- Ca3Ag3SbPAs (#174): PBEsol unit cell dimension a 7.158 angstrom, c-axis lattice parameter 4.303 angstrom, mass density 5.840 g/cm3, average distance from each atom to its closest neighbor 2.790 angstrom
- Pb2TiSnO6 (#107), at a pressure of 6 GPa: PBE unit cell dimension a 5.660 angstrom, c-axis lattice parameter 8.054 angstrom, mass density 8.714 g/cm3, average distance from each atom to its closest neighbor 2.086 angstrom, smallest first-neighbour distance of oxygen 1.887 angstrom, distance from oxygen to the furthest atom in its first coordination sphere 2.054 angstrom
- beta-Sn3N4, +1% uniaxial strain parallel to [0001]: PBEsol unit cell dimension a 8.807 angstrom, c-axis lattice parameter 3.469 angstrom, mass density 5.874 g/cm3, average distance from each atom to its closest neighbor 2.032 angstrom, smallest first-neighbour distance of tin 2.024 angstrom, distance from tin to the furthest atom in its first coordination sphere 2.064 angstrom; vs experiment: unstrained Sn3N4 (γ, spinel, Fd-3m): density 7.42 g/cm³
- Pb3Ti2SnO9 (Pm): PBEsol unit cell dimension a 5.715 angstrom, b-axis lattice constant 3.959 angstrom, c-axis lattice parameter 8.904 angstrom, mass density 8.408 g/cm3, average distance from each atom to its closest neighbor 2.032 angstrom, angle between the a and c axes of the conventional cell 106.1 degrees
- K2CaNiF6 (#123): PBE+U unit cell dimension a 4.306 angstrom, c-axis lattice parameter 8.466 angstrom
- Na2ZnGe (#63): PBE unit cell dimension a 9.244 angstrom, b-axis lattice constant 7.439 angstrom, c-axis lattice parameter 5.522 angstrom, mass density 3.218 g/cm3, average distance from each atom to its closest neighbor 2.799 angstrom; vs experiment: a = 9.192, b = 7.42, c = 5.5 Å (single crystal, 167 K, single-crystal X-ray diffraction, on the paper's own axes)
- Ni2GeSi (#11), -2.4% uniaxial strain parallel to [100]: PBEsol unit cell dimension a 5.102 angstrom, b-axis lattice constant 3.437 angstrom, c-axis lattice parameter 5.659 angstrom, mass density 7.301 g/cm3, average distance from each atom to its closest neighbor 2.286 angstrom, smallest first-neighbour distance of germanium 2.323 angstrom
- HfV2C2Si (#156), (0001)-plane biaxial strain: -1.2%: PBE unit cell dimension a 3.063 angstrom, c-axis lattice parameter 8.887 angstrom, mass density 7.647 g/cm3, average distance from each atom to its closest neighbor 2.184 angstrom, smallest first-neighbour distance of carbon 2.011 angstrom, distance from carbon to the furthest atom in its first coordination sphere 2.196 angstrom
- VWN2 (#38), +3% uniaxial strain parallel to [001]: PBEsol unit cell dimension a 2.788 angstrom, b-axis lattice constant 5.443 angstrom, c-axis lattice parameter 9.970 angstrom, mass density 11.54 g/cm3, average distance from each atom to its closest neighbor 2.114 angstrom, smallest first-neighbour distance of nitrogen 2.102 angstrom
- ramsdellite MnO2 (Pnma): PBE unit cell dimension a 9.290 angstrom, b-axis lattice constant 2.870 angstrom, c-axis lattice parameter 4.599 angstrom, mass density 4.709 g/cm3, average distance from each atom to its closest neighbor 1.890 angstrom; vs experiment: a = 9.269 Å (single crystal, 295 K, single-crystal X-ray diffraction, on the paper's own axes), density 4.874 g/cm³ (ramsdellite, from unit cell)
- Mn5Ir4Pd11B (P4/mmm): PBE unit cell dimension a 3.985 angstrom, c-axis lattice parameter 19.31 angstrom
- Cs2PbSnI6 (#83): PBEsol unit cell dimension a 8.550 angstrom, c-axis lattice parameter 6.315 angstrom, mass density 4.868 g/cm3, average distance from each atom to its closest neighbor 3.267 angstrom
- MgCd3Zn4O8 (#6), +0.75% uniaxial strain parallel to [001]: PBEsol unit cell dimension a 5.805 angstrom, b-axis lattice constant 3.339 angstrom, c-axis lattice parameter 11.07 angstrom, mass density 5.811 g/cm3, average distance from each atom to its closest neighbor 2.016 angstrom, smallest first-neighbour distance of oxygen 1.946 angstrom
- ZnAl2SnN4 (Pm): PBEsol unit cell dimension a 5.279 angstrom, b-axis lattice constant 3.238 angstrom, c-axis lattice parameter 5.580 angstrom, mass density 5.119 g/cm3, average distance from each atom to its closest neighbor 1.923 angstrom, angle between the a and c axes of the conventional cell 90.01 degrees
- Tm3Mn9Sn3Si2 (P-62m): PBE unit cell dimension a 9.373 angstrom, c-axis lattice parameter 3.711 angstrom
- CuFe7C2 (#123), (001)-plane biaxial strain: -1%: LDA unit cell dimension a 5.141 angstrom, c-axis lattice parameter 3.710 angstrom, mass density 8.105 g/cm3, average distance from each atom to its closest neighbor 1.972 angstrom, smallest first-neighbour distance of iron 1.808 angstrom, distance from iron to the furthest atom in its first coordination sphere 2.597 angstrom
- Mn2HgCd (#225), +1.2% uniaxial strain parallel to [111]: PBE unit cell dimension a 6.604 angstrom, mass density 9.754 g/cm3, average distance from each atom to its closest neighbor 2.851 angstrom, smallest first-neighbour distance of manganese 2.850 angstrom, distance from manganese to the furthest atom in its first coordination sphere 2.887 angstrom, average transverse strain -0.204 %
- Sr2HfTiO6 (#38), (001)-plane biaxial strain: +3%: r²SCAN unit cell dimension a 8.190 angstrom, b-axis lattice constant 5.896 angstrom, c-axis lattice parameter 5.650 angstrom, mass density 6.057 g/cm3, average distance from each atom to its closest neighbor 2.094 angstrom, distance from titanium to the furthest atom in its first coordination sphere 1.974 angstrom
- Na2PO8Cl (#143): PBEsol (remark: doubtful) unit cell dimension a 5.895 angstrom
- HfZrNb2N4 (Pmmm), +0.75% biaxial strain in the (100) plane: PBE unit cell dimension a 3.151 angstrom, b-axis lattice constant 4.528 angstrom, c-axis lattice parameter 6.412 angstrom, mass density 9.285 g/cm3, average distance from each atom to its closest neighbor 2.238 angstrom, smallest first-neighbour distance of zirconium 2.264 angstrom
- CoNiGeSi (Pmc21): PBE unit cell dimension a 3.263 angstrom, b-axis lattice constant 5.906 angstrom, c-axis lattice parameter 5.284 angstrom, mass density 7.121 g/cm3, average distance from each atom to its closest neighbor 2.307 angstrom, smallest first-neighbour distance of silicon 2.293 angstrom
- SnNbS2Se2 (#156): PBE+D3(BJ) unit cell dimension a 3.505 angstrom, c-axis lattice parameter 11.96 angstrom, mass density 5.662 g/cm3, average distance from each atom to its closest neighbor 2.583 angstrom
- Co4HfZrSi4 (#123): r²SCAN unit cell dimension a 3.708 angstrom, c-axis lattice parameter 9.568 angstrom, mass density 7.796 g/cm3, average distance from each atom to its closest neighbor 2.349 angstrom, smallest first-neighbour distance of hafnium 2.868 angstrom, distance from hafnium to the furthest atom in its first coordination sphere 3.011 angstrom
- Na2Si2Se5 (Cmcm), -1.5% biaxial strain in the (100) plane: PBEsol unit cell dimension a 13.45 angstrom, b-axis lattice constant 12.95 angstrom, c-axis lattice parameter 10.69 angstrom, mass density 3.545 g/cm3, average distance from each atom to its closest neighbor 2.413 angstrom, smallest first-neighbour distance of sodium 2.948 angstrom; vs experiment: unstrained Na2Si2Se5 (phase not stated): density 3.44 g/cm³ (orthorhombic, calculated from lattice parameters, X-ray)
- zinc-blende FeN (#216), at a pressure of 3 GPa: PBE (remark: doubtful) unit cell dimension a 4.235 angstrom, mass density 6.109 g/cm3, average distance from each atom to its closest neighbor 1.834 angstrom, smallest first-neighbour distance of iron 1.834 angstrom, distance from iron to the furthest atom in its first coordination sphere 1.834 angstrom, volume change -1.074 %; vs experiment: FeN (γ″, zincblende, F-43m) at ambient pressure: a = 4.33 Å
- baddeleyite TiO2, (001)-plane biaxial strain: +1.6%: PBEsol unit cell dimension a 4.860 angstrom, b-axis lattice constant 4.944 angstrom, c-axis lattice parameter 4.962 angstrom, mass density 4.532 g/cm3, average distance from each atom to its closest neighbor 1.933 angstrom, smallest first-neighbour distance of oxygen 1.893 angstrom; vs experiment: unstrained TiO2 (akaogiite, P21/c): density 4.72 g/cm³
- TbVB4 (#55): PBE unit cell dimension a 6.016 angstrom, b-axis lattice constant 11.65 angstrom, c-axis lattice parameter 3.459 angstrom
- MoB (#141): LDA unit cell dimension a 3.089 angstrom, c-axis lattice parameter 16.83 angstrom, mass density 8.829 g/cm3, average distance from each atom to its closest neighbor 2.072 angstrom, smallest first-neighbour distance of boron 1.849 angstrom, distance from boron to the furthest atom in its first coordination sphere 1.849 angstrom; vs experiment: a = 3.11, c = 16.97 Å (α, MoB type), density 8.8 g/cm³ (α)
- Sc2BiFeO6 (#8): PBEsol unit cell dimension a 8.409 angstrom, b-axis lattice constant 6.001 angstrom, c-axis lattice parameter 6.745 angstrom, mass density 4.398 g/cm3, average distance from each atom to its closest neighbor 1.934 angstrom, angle between the a and c axes of the conventional cell 90.20 degrees
- TaV2W3 (#65): LDA unit cell dimension a 3.101 angstrom, b-axis lattice constant 4.449 angstrom, c-axis lattice parameter 12.88 angstrom, mass density 15.59 g/cm3, average distance from each atom to its closest neighbor 2.606 angstrom
- WMoSe2Te2 (#156), (0001)-plane biaxial strain: +1%: rev-vdW-DF2 unit cell dimension a 3.453 angstrom, c-axis lattice parameter 13.53 angstrom, mass density 8.241 g/cm3, average distance from each atom to its closest neighbor 2.620 angstrom, smallest first-neighbour distance of selenium 2.564 angstrom, distance from selenium to the furthest atom in its first coordination sphere 2.569 angstrom
- Sr2WO5 (Pnma), +1% biaxial strain in the (001) plane: PBE unit cell dimension a 7.403 angstrom, b-axis lattice constant 5.656 angstrom, c-axis lattice parameter 10.96 angstrom, mass density 6.352 g/cm3, average distance from each atom to its closest neighbor 2.060 angstrom, smallest first-neighbour distance of oxygen 1.851 angstrom